Computed values

We ran PET-OMAD-S (machine-learned potential) on VW3N4 in Amm2 and found that its formation energy is -0.63 eV per atom.
We ran PBEsol on K2AsOF5 in I4mm and found that its bulk modulus is 19 GPa.
We ran PBEsol on MgScIrSn in F-43m and found that its mean electron effective mass is 0.29 electron masses.
When rhombohedral Hg4Zn3Se2Te5 in R3m, #160 (+0.8% biaxial strain in the (11-20) plane) is calculated with PBEsol, the energy relative to the unstrained cell is 0.844 meV/atom and the mean in-plane stress, positive in tension is 0.590 GPa.
When NaLi5H4At2 in C222 is calculated with EV93, the mean electronic relative permittivity is 4.382 and the long-wavelength refractive index (mean over directions) is 2.093.
When orthorhombic NaAcPb2Se3S in Immm, #71 is calculated with PBEsol, the longitudinal speed of sound in a polycrystal is 3.481 km/s, the transverse speed of sound in a polycrystal is 1.911 km/s and the elastic Debye temperature is 208.9 K.
We ran r2SCAN on rhombohedral ordered Ca2Si0.5Ge0.5 in R-3m, #166 and found that its elastic constant C33 is 67.98 GPa, its elastic constant C44 is 32.00 GPa, its Poisson's ratio (Hill average) is 0.216, its longitudinal speed of sound in a polycrystal is 5.646 km/s, its transverse speed of sound in a polycrystal is 3.399 km/s and its elastic Debye temperature is 357.1 K.
When orthorhombic FePtNi2 intermetallic in F222, #22 is calculated with PET-OMat-S (machine-learned potential), the highest zone-centre vibration of the computed cell is 261.2 cm⁻¹.
We ran HSE06+D3(BJ) on orthorhombic N3Cl (chlorine azide) in Cmc21, #36 and found that its volume is 18.1 Å³ per atom.
We ran LDA on cubic platinum silver antimonide (Pt6AgSb) in Fm-3m, #225 (on the lattice of Pt6CuSb) and found that its calculated band gap is 0.00 eV.
When CaRhSiN in P4/nmm is calculated with r2SCAN, the lattice constant a is 3.887 Å, the lattice constant c is 8.273 Å, the density is 4.916 g/cm³ and the mean distance to the nearest neighbour is 2.005 Å.
We ran PBEsol on tetragonal molybdenum rhodium silicide (MoRh2Si) in P4/mmm, #123 and found that its volume is 13.4 Å³ per atom.
When Rb2Na2SeTe in P4mm is calculated with LDA, the volume is 31.6 Å³ per atom.
We ran HSEsol on tetragonal CoRh2Pt intermetallic in I-4m2, #119 (remark: without LO-TO splitting) and found that its highest zone-center phonon frequency is 267 cm⁻¹.
We ran r2SCAN on Cu2InGaSe2Te2 in C2 (+3% biaxial strain in the (001) plane) and found that its energy relative to the unstrained cell is 15.02 meV/atom and its mean in-plane stress, positive in tension is 2.997 GPa.
We ran HSE06 on tetragonal manganese beryllium zinc oxide (MnBeZn2O4) in I-42m, #121 (-1.6% uniaxial strain along [110]) and found that its calculated band gap is 2.18 eV.
We ran MS2 on monoclinic Cu2GeSe3 (copper germanium selenide) in Cc, #9 (remark: doubtful: it includes the strain energy of another functional's geometry) and found that its formation energy is -0.18 eV per atom. As measured, Cu2GeSe3 (Cc) has a formation enthalpy of -170 kJ/mol (at 298 K, by electromotive force measurements).
When hexagonal gadolinium nickel arsenide (GdNiAs) in P63/mmc, #194 (on the lattice of LaNiAs) is calculated with PBEsol, the mean distance to the nearest neighbour is 2.627 Å and the mean distance from the Gd site to its 12 nearest neighbours is 3.126 Å.
When zinc-blende GaN in F-43m (+2.25% uniaxial strain along [111]) is calculated with TM, the calculated band gap is 1.55 eV. Experimentally, unstrained GaN (cubic, F-43m) has a band gap of 3.3 eV.
When Mg3ZnO4 in P-6m2 (at 1.5 GPa) is calculated with WC, the volume is 11.1 Å³ per atom.
We ran r2SCAN on trigonal cesium potassium sodium arsenide (CsKNaAs) in P-3m1, #164 (remark: without LO-TO splitting) and found that its highest zone-center phonon frequency is 156 cm⁻¹.
We ran HSE06+D3 on rhombohedral tungsten(IV) sulfide (-2.4% uniaxial strain along [1-100]) and found that its lowest optical phonon at the zone centre (negative if imaginary) is 309.7 cm⁻¹.
We ran LDA on Mg3AuCu2 in P-3m1 and found that its density of states within about 0.2 eV of the Fermi level is 0.297 states/eV per atom.
When orthorhombic Li3Cl2At in Imm2, #44 (-1.2% biaxial strain in the (001) plane) is calculated with PBEsol, the static dielectric constant is 5.7.
We ran r2SCAN+D3(BJ) on trigonal PtSnTe3S in P3m1, #156 (+1% uniaxial strain along [11-20]) (remark: without LO-TO splitting) and found that its highest zone-center phonon frequency is 248 cm⁻¹.
When CaScCu2Ge2 in P-3m1 is calculated with r2SCAN, the lowest optical phonon at the zone centre (negative if imaginary) is 41.34 cm⁻¹.
We ran PBEsol on antifluorite dipotassium telluride (+3% uniaxial strain along [001]) and found that its calculated band gap is 2.08 eV.
We ran r2SCAN on Cd2ZnO3 in Cc and found that its mean distance from the Cd site to its 4 nearest neighbours is 2.196 Å.
When orthorhombic Si3C in Imm2, #44 is calculated with CHGNet 0.3.0 (machine-learned potential), the lowest optical phonon at the zone centre (negative if imaginary) is 81.62 cm⁻¹.
When rhombohedral Ga7P4Sb3 in R3m, #160 is calculated with PET-OMAD-S (machine-learned potential), the formation energy is -0.22 eV per atom.
When trigonal Al3B3As4Sb2 in P3m1, #156 (-1.5% biaxial strain in the (0001) plane) is calculated with AM05 (remark: doubtful: the k-mesh, or the interpolation on it, may be too coarse), the energy relative to the unstrained cell is 3.342 meV/atom and the mean in-plane stress, positive in tension is -2.139 GPa.
We ran r2SCAN on monoclinic copper tin lead selenide (Cu4SnPbSe6) in Cm, #8 and found that its volume is 23.8 Å³ per atom.